W3MoS8 (Imm2), neutral W vacancy (site 1 of 2), 24-atom cell, from the pure elements
functional: vdW-DF-cx
remark: doubtful: it includes the strain energy of another functional's geometry
formation energy: 6.0 eV

tetragonal ordered Ba₀.₅Sr₀.₅HfO₃ (P4/mmm)
functional: DFT (PBE)
density: 7.716 g/cm³
mean distance to the nearest neighbour: 2.261 Å
lattice constant a: 5.910 Å
lattice constant c: 4.177 Å
mean distance from Hf to its 6 nearest neighbours: 2.089 Å

zinc blende ZnS
functional: DFT (PBE)
volume: 20 Å³/atom
measured: volume 19.09 Å³/atom (diffraction)

Ge7Si (C2/m), Sb substituting for Ge (site 3 of 5), 7.14% Sb
functional: GFN1-xTB (tight binding)
theoretical gap between filled and empty levels: 0.000 eV

orthorhombic CoCuGeSi (Pmc2₁)
functional: PET-OMat-S (machine-learned potential)
bulk modulus: 134 GPa

cubic gallium niobium selenide (GaNb₄Se₈) (F4̄3m), neutral Nb monovacancy, 26-atom cell, chemical potentials of the pure elements
functional: PET-OMAD-S (machine-learned potential)
formation energy: 2.8 eV

tetragonal Mg₂Ag intermetallic (I4/mmm), (001) facet, slab thickness = 15.1 Å
functional: r2SCAN+D3(BJ)
remark: doubtful: the k-mesh, or the interpolation on it, may be too coarse
work function: 3.3 eV

InBNSb (P3m1), Si substituting for N, under -1.2% of biaxial strain in the (0001) plane (on the ordered crystal's own axes), 11.1% Si
functional: DFT (PBEsol)
density of states within about 0.4 eV of the Fermi level: 0.145 states/eV per atom

monoclinic Fe₃PtPdNi intermetallic (Pm)
functional: DFT (r2SCAN)
theoretical band gap: 0.0 eV

IrNiSi2 (Pmc21), (010) surface, 11.9 Å film
functional: DFT (PBE)
work function: 4.7 eV

TiRuNiAl (P4mm), (110) surface, 6.4 Å film
functional: DFT (PBEsol)
surface energy: 2.1 J/m2

monoclinic Y₂O₃(100) surface (C2/m), slab thickness = 11.3 Å
functional: PET-OMAD-S (machine-learned potential)
surface energy: 1.2 J/m2
measured: Y2O3 (monoclinic, C2/m): mean surface energy 2.78 J/m² (surface enthalpy)

wurtzite AlN (P63mc), neutral N-on-Al antisite, 36-atom cell, Al-rich
functional: SCAN
remark: doubtful: it includes the strain energy of another functional's geometry
formation energy: 13.9 eV

ReSTe (I-4m2), neutral Re-on-S antisite, 24-atom cell
functional: hybrid DFT (HSE06)
remark: doubtful: the moment doesn't fit the electron count, so bands are partly filled on this k-mesh
theoretical gap between filled and empty levels: 0.000 eV
net spin moment of the cell: 3.5 μB
largest spin moment on one atom: 2.848 μB

MgSiN₂, (110) surface slab, about 10 Å thick, orientation given in the ordered crystal's axes, with mercury in place of the outermost magnesium
functional: DFT (r2SCAN)
electron affinity: 3.3 eV

orthorhombic ordered Ta₀.₅Nb₀.₅As₀.₅P₀.₅ (Imm2), Ti-for-Nb substitution, 20% Ti doping
functional: LAK
density of states within about 0.4 eV of the Fermi level: 0.240 states/eV per atom

tetragonal MnFe₂Co intermetallic (P4mm)
functional: MEAM (force field)
shear modulus (Hill average): 64.42 GPa
Young's modulus (Hill average): 172.4 GPa
elastic constant C11: 207.4 GPa
elastic constant C12: 167.5 GPa
elastic constant C13: 152.3 GPa
elastic constant C33: 241.3 GPa

rhombohedral ordered In₀.₅Ga₀.₅Se₀.₅Te₀.₅ (R3m)
functional: DFT (PBEsol)
hole mass (harmonic mean over directions): 0.157 m_e

monoclinic platinum palladium silicide (Pt₃PdSi₄) (Pm)
functional: WC
density of states within about 0.4 eV of the Fermi level: 0.244 states/eV per atom

rhombohedral TlSbPBr (R3m), neutral Sb monovacancy, 28-atom cell, chemical potentials of the pure elements
functional: DFT (PBE)
remark: doubtful: it includes the strain energy of another functional's geometry
formation energy: 1.4 eV

trigonal niobium carbide (Nb₂C) (P3̄m1), N-for-C substitution, substitution level 1/9
functional: DFT (PBE)
substitution energy: -1.1 eV

rock salt NiO(001) surface, slab thickness = 4.1 Å
functional: LDA+U
remark: not the ground state
net magnetic moment: 1.0 μB/atom

orthorhombic ordered GaP₀.₈Sb₀.₂(100) surface (Imm2), slab thickness = 8.0 Å
functional: DFT (PBEsol)
ionization energy: 5.2 eV

rutile HfO2 (P42/mnm), (001) surface, 4.8 Å film
functional: DFT (PBEsol)
ionization energy: 4.7 eV

antiperovskite Ti₃InN
functional: DFT (PBE)
theoretical band gap: 0.0 eV

Cs3Rb3Cl3IBr2 (Cmm2)
functional: DFT (PBE)
remark: doubtful
hole mass (harmonic mean over directions): 1.422 m_e

Bi₂Te₂S, atomically thin sheet
functional: DFT (PBEsol)
hole mass (harmonic mean over directions): 0.338 m_e
energy of mixing from Bi2Te3 and Bi2S3 as such sheets: 35.42 meV/atom

monoclinic Ni₃PdSiGe₃ (Pm)
functional: optB86b-vdW
density of states within about 0.4 eV of the Fermi level: 0.310 states/eV per atom

monoclinic ordered W₀.₅Mo₀.₅S₂ (Pm), atomically thin sheet, 4 monolayers
functional: DFT (PBE)
remark: doubtful
electron affinity: 4.3 eV

wurtzite BeTe(112̄0) surface, slab thickness = 4.0 Å
functional: DFT (PBE)
electron affinity: 3.0 eV

2H ε-GaSe, neutral Ga monovacancy (site 2 of 2), 32-atom cell, Se-rich growth conditions
functional: PBE+D3
remark: doubtful: it includes the strain energy of another functional's geometry
formation energy: 1.4 eV

monoclinic titanium zirconium niobium silicide (Ti₂ZrNbSi₈) (Cm), Ge-for-Si substitution (site 3 of 6), substitution level 1/32
functional: DFT (PBEsol)
density of states within about 0.4 eV of the Fermi level: 0.341 states/eV per atom